Computed values

| Compound | Symmetry | Case | Method | Remark | Top optical phonon [cm-1] | experiment |
|---|---|---|---|---|---|---|
| NiWO4 | P2/c | -2% biaxial strain in the (001) plane | DFT (r2SCAN) | not the ground state; without LO-TO splitting | 891 | unstrained NiWO4 (wolframite, monoclinic, P2/c): highest zone-centre phonon = 891 cm⁻¹ (powder, Raman) |
| La2TiInO6 | R-3 | - | DFT (r2SCAN) | without LO-TO splitting | 675 | - |
| Al$_{2}$Ga$_{3}$P$_{4}$Sb | R3m, No. 160 | - | DFT (r2SCAN) | without LO-TO splitting | 448 | - |
| ZrGe$_{2}$O$_{6}$ | P$\bar{3}$1m, No. 162 | - | DFT (PBEsol) | without LO-TO splitting | 744 | - |